At the GGA-PBEsol level, TaNb2N3 in R32 (remark: without LO-TO splitting) shows a highest Γ-point phonon frequency of 575 cm⁻¹. At the DFT-LDA level, TlInI2 in P4/mmm (remark: without LO-TO splitting) shows a highest Γ-point phonon frequency of 89 cm⁻¹. At the PW91 level, ordered In0.5Ga0.5Te in P4/mmm (remark: without LO-TO splitting) shows a highest Γ-point phonon frequency of 135 cm⁻¹. When unstrained InSb (F-43m) is measured, the highest zone-centre phonon is 184.8 cm⁻¹. At the PET-OMAD-S (machine-learned potential) level, wurtzite InSb in P63mc (-0.75% uniaxial strain along [1-100]) (remark: without LO-TO splitting) shows a highest Γ-point phonon frequency of 175 cm⁻¹. At the PET-OMat-S (machine-learned potential) level, CaCdZn2O4 in Amm2 (remark: without LO-TO splitting) shows a highest Γ-point phonon frequency of 544 cm⁻¹. At the GGA-PBEsol level, ScY2AlO6 in R3 (on the lattice of ScIn2AlO6) (remark: without LO-TO splitting) shows a highest Γ-point phonon frequency of 703 cm⁻¹. In the lab, WS2 (P63/mmc) at ambient pressure shows a highest zone-centre phonon of 438.3 cm⁻¹ (powder, 300 K, infrared reflectance). According to optB88-vdW, 3R-tungsten(IV) sulfide (under 1 GPa) (remark: without LO-TO splitting) has a highest Γ-point phonon frequency of 422 cm⁻¹. At the GGA-PBEsol level, a sheet of C (carbon) (remark: without LO-TO splitting) shows a highest Γ-point phonon frequency of 1588 cm⁻¹. According to SevenNet-0 (machine-learned potential), HgCdSTe in R3m (remark: without LO-TO splitting) has a highest Γ-point phonon frequency of 227 cm⁻¹. In experiments on CsCl (Pm-3m), the highest zone-centre phonon is 101 cm⁻¹ (film, far-infrared transmission). At the MACE-MPA-0 (machine-learned potential) level, rock-salt CsCl in Fm-3m (remark: without LO-TO splitting) shows a highest Γ-point phonon frequency of 101 cm⁻¹. Measurements on unstrained PbO2 (P42/mnm) find a highest zone-centre phonon of 653 cm⁻¹ (Raman). According to PW91, β-plumbic oxide (-1% [001] uniaxial strain) (remark: without LO-TO splitting) has a highest Γ-point phonon frequency of 574 cm⁻¹. At the SevenNet-l3i5 (machine-learned potential) level, ZrMoS8 in P422 (remark: without LO-TO splitting) shows a highest Γ-point phonon frequency of 323 cm⁻¹. At the GGA-PBEsol level, 4H-germanium carbide in P63mc (-1% (0001) biaxial strain) (remark: without LO-TO splitting) shows a highest Γ-point phonon frequency of 779 cm⁻¹. At the GGA-PBEsol level, Ga3AsP2O12 in C2 (-0.8% (100) biaxial strain) (remark: without LO-TO splitting) shows a highest Γ-point phonon frequency of 1155 cm⁻¹. According to GGA-PBE, ordered AlP0.6As0.4 in I-4m2 (remark: without LO-TO splitting) has a highest Γ-point phonon frequency of 445 cm⁻¹. At the MACE-MPA-0+D3(BJ) (machine-learned potential) level, Hf2SSe3 in P3m1 (+1% biaxial strain in the (0001) plane) (remark: without LO-TO splitting) shows a highest Γ-point phonon frequency of 295 cm⁻¹. According to GGA-PBEsol, beta1-trinickel silicide (remark: without LO-TO splitting) has a highest Γ-point phonon frequency of 329 cm⁻¹. At the GGA-PBE level, TaWRh6 in P4/mmm (remark: without LO-TO splitting) shows a highest Γ-point phonon frequency of 230 cm⁻¹. As measured, CaSi (Cmcm) has a highest zone-centre phonon of 355.9 cm⁻¹ (film, micro-Raman at room temperature). According to SevenNet-0 (machine-learned potential), CrB-type calcium monosilicide in Cmcm (remark: without LO-TO splitting) has a highest Γ-point phonon frequency of 294 cm⁻¹. According to GGA-PBEsol, CuAu-ordered GaAlN2 in P-4m2 (+3% biaxial strain in the (110) plane) (remark: without LO-TO splitting) has a highest Γ-point phonon frequency of 673 cm⁻¹. According to GGA-PBEsol, SnSi2 in Imm2 (in the unit cell of GeSi2) (remark: without LO-TO splitting) has a highest Γ-point phonon frequency of 563 cm⁻¹. According to GGA-PBEsol, a sheet of ZrNCl (zirconium chloronitride) (in-plane uniaxial ε = +1.5%, ⊥ shortest lattice translation, other dimensions kept constant) (remark: without LO-TO splitting) has a highest Γ-point phonon frequency of 661 cm⁻¹. In experiments on unstrained BaTiO3 (Amm2), the highest zone-centre phonon is 532 cm⁻¹ (Raman scattering). According to GGA-PBE, BaTiO3 (barium metatitanate) in Amm2 (+3% axial strain along [010] at fixed cross-section) (remark: without LO-TO splitting) has a highest Γ-point phonon frequency of 560 cm⁻¹. According to PET-OMAD-S (machine-learned potential), ordered MgI0.25Br1.75 in Cm (remark: without LO-TO splitting) has a highest Γ-point phonon frequency of 290 cm⁻¹. According to MACE-MPA-0 (machine-learned potential), Be2NiCo in Fm-3m (remark: without LO-TO splitting) has a highest Γ-point phonon frequency of 444 cm⁻¹. At the GGA-PBEsol level, h-tungstia in P6/mmm (remark: without LO-TO splitting) shows a highest Γ-point phonon frequency of 973 cm⁻¹. Measurements on unstrained ZnS (F-43m) find a highest zone-centre phonon of 277 cm⁻¹ (Raman scattering at room temperature). According to GGA-PBE, 2H-zinc monosulfide (-1.5% (0001) biaxial strain) (remark: without LO-TO splitting) has a highest Γ-point phonon frequency of 327 cm⁻¹. When HfO2 (P21/c) is measured, the highest zone-centre phonon is 773 cm⁻¹ (Raman scattering). At the GGA-PBE level, rutile hafnium(IV) oxide (remark: doubtful; without LO-TO splitting) shows a highest Γ-point phonon frequency of 778 cm⁻¹. At the PET-MAD-S 1.6 (machine-learned potential) level, TiNbCN in Cm (remark: without LO-TO splitting) shows a highest Γ-point phonon frequency of 644 cm⁻¹. Experimentally, unstrained NaF (Fm-3m) has a highest zone-centre phonon of 250.5 cm⁻¹. At the GGA-PBE level, B1 sodium fluoride (under biaxial strain of +2% in the (111) plane, other dimensions fixed) (remark: without LO-TO splitting) shows a highest Γ-point phonon frequency of 207 cm⁻¹. At the PET-OMat-S (machine-learned potential) level, NbAlCoNi in Pmmm (remark: without LO-TO splitting) shows a highest Γ-point phonon frequency of 294 cm⁻¹. According to DFT-LDA, B2CTe in P3m1 (remark: without LO-TO splitting) has a highest Γ-point phonon frequency of 930 cm⁻¹.